Simulation summary

| Crystal | Symmetry | Case | Method | Remark | Calculated energy gap [eV] | measured |
|---|---|---|---|---|---|---|
| perovskite CsCdF3 | - | - | PBEsol | - | 3.15 | - |
| hexagonal K3Bi | P63/mmc | - | PBE | doubtful: the gap is so narrow that the bands may be crossed or inverted | 0.08 | - |
| NbW3S2Se6 | Cm | +0.8% biaxial strain in the (001) plane | GFN1-xTB (tight binding) | - | 0.00 | - |
| ilmenite-type ZnSnO3 | No. 148 | - | HSE06@PBE | - | 3.28 | optical gap = 3.7 eV (at an unstated temperature, by optical absorption) |
| W4S3Se5 | Cm | Cm order with 45% unlike pairs | PBE | - | 0.94 | - |
| Ga3PAs2 | No. 156 | at 2 GPa | PBE | - | 0.61 | - |
| PtPd4CoSi3 | No. 6 | +6.75% [001]/[010] shear strain | WC | - | 0.00 | - |
| hexagonal-diamond Ge | No. 194 | -1% strain applied along the [11-20] axis | PBEsol | - | 0.00 | - |